First-principles data

crystal  space group  system  method  remark  result  experiment
CdZnPb2As4  I-4  on the lattice of MgZnPb2As4  r2SCAN  -  average nearest-neighbor distance 2.548 Å; mean Cd-site bond distance (CN = 4) 2.633 Å  -
TiNiGa  No. 107  -  r2SCAN  -  electron-phonon resistivity at 300 K 47.8 μΩ·cm  -
MnMo2Al3  No. 65  -  HSE06  not the ground state  magnetic moment per atom 0.00 Bohr magnetons per atom  -
Na2InAlS4  I-4  -  r2SCAN  -  density ρ 2.683 g/cm^3; average nearest-neighbor distance 2.414 Å; lattice parameter along the a axis 6.378 Å; unit-cell edge length c 9.614 Å; mean separation ⟨d⟩ between sulfur and its 4 closest neighbors 2.570 Å  -
Pt2NiPdSi2  No. 115  -  WC  -  N(E) within ~0.4 eV of E_F 0.196 states/eV per atom  -
CaLi  No. 221  -  SevenNet-0 (machine-learned potential)  -  average volume per atom 31.3 Å³ per atom  -
YCo2BGe  No. 107  -  MS2  -  N(E) within ~0.2 eV of E_F 0.446 states/eV per atom  -
Ca4Pt2FeNiN2  I4/mmm  +1.6% biaxial strain in the (001) plane, other dimensions held  r2SCAN  -  magnetic moment per atom 0.20 Bohr magnetons per atom  -
MgPdCuGe  No. 216  -  GAM  without LO-TO splitting  highest-frequency Γ mode without LO–TO splitting 290 cm^-1  -
In2GaP3  No. 119  at 8 GPa  r2SCAN  -  lattice parameter along the a axis 3.937 Å; unit-cell edge length c 16.86 Å; density ρ 4.983 g/cm^3; average nearest-neighbor distance 2.396 Å; min. P–1NN distance 2.329 Å; maximum first-shell bond length around phosphorus 2.470 Å  -
IrB  No. 194  -  SOGGA  -  heat of formation -0.23 eV atom⁻¹  -
L21 VNi2Ga  -  -  HSE06  -  lowest zone-center optical phonon frequency (negative if imaginary) 153.0 cm^-1  -
Re2SSeTe2  No. 156  -  PBEsol  doubtful  magnetic moment per atom 0.00 Bohr magnetons per atom  -
Ta3Nb2N5  P-6m2  -  r2SCAN  -  N(E) within ~0.2 eV of E_F 0.040 states/eV per atom  -
Hf2TiMnAl3  No. 183  +2% strain along [11-20], no Poisson relaxation  r²SCAN+rVV10  doubtful  theoretical electronic band gap 0.00 eV  -
Hf2Ag  I4/mmm  -  HSE06  -  N(E) within ~0.2 eV of E_F 0.301 states/eV per atom; mean Fermi speed 5.816 10⁵ m/s  -
Ti2C  No. 164  -  r2SCAN  -  N(E) within ~0.2 eV of E_F 0.702 states/eV per atom; mean Fermi speed 2.681 10⁵ m/s  -
Cu3MoN4  No. 31  -  r²SCAN+rVV10  -  average volume per atom 11.0 Å³ per atom  -
TaAu2  No. 194  -  PET-OMat-S (machine-learned potential)  -  bulk modulus B_0 187 GPa  -
InAl2N3  No. 119  uniaxial [110] strain of +3%  PBEsol  -  elastic strain energy 5.154 meV atom⁻¹; tension-positive uniaxial stress 4.883 GPa  -
L12 PtNi3  -  -  HSE06  -  magnetic moment per atom 0.71 Bohr magnetons per atom  saturation moment per atom = 0.38 μB (Cu3Au type (L1_2), ordered, annealed, ordered; extrapolated to 0 K)
tetragonal FeCo  -  -  PBEsol  -  average volume per atom 10.9 Å³ per atom  FeCo (Pm-3m): volume = 11.66 Å³/atom (diffraction)
Mg2CoAl3  P63/mmc  -  LDA  -  N(E) within ~0.4 eV of E_F 0.500 states/eV per atom  -
Nb3Zn2  No. 139  -  optB88-vdW  -  heat of formation 0.05 eV atom⁻¹  -
Co3InC  No. 221  -  AM05  -  average volume per atom 10.8 Å³ per atom  -
MgCd3S2TeSe  Cm  -  PBEsol  -  directional harmonic mean hole mass ⟨1/m_h*⟩⁻¹ 0.306 mₑ; polycrystalline shear modulus in the Voigt-Reuss-Hill approximation 15.50 GPa; Young's modulus (Voigt–Reuss–Hill average) 42.26 GPa; maximum zone-centre phonon frequency ω_max of the modelled cell 319.9 cm^-1; mixing enthalpy with respect to Fmm2 MgCd3S2Se2 and Fmm2 MgCd3S2Te2 1.327 meV atom⁻¹; Poisson's ratio (Voigt–Reuss–Hill average) 0.363  -
ordered ZnSe0.125Te0.875  No. 156  -  HSE06  without LO-TO splitting  highest-frequency Γ mode without LO–TO splitting 223 cm^-1  -
LiAgIn2  Fm-3m  -  vdW-DF  -  lowest zone-center optical phonon frequency (negative if imaginary) 67.75 cm^-1  -
RbLiHgF6  No. 149  -  PET-MAD-S 1.6 (machine-learned potential)  -  bulk modulus B_0 27 GPa  -
ScInS2  No. 166  biaxially strained by -1% in the (0001) plane  r2SCAN  -  elastic strain energy 1.761 meV atom⁻¹; average in-plane normal stress (+ tensile, − compressive) -1.152 GPa  -
laitakarite (Bi4Se3)  No. 166  biaxially strained by +2% in the (0001) plane  r²SCAN+D3(BJ)  -  relative change in the (0001) interplanar spacing -2.679 %  -
ScZrPd6  No. 123  -  HSE06  -  theoretical electronic band gap 0.00 eV  -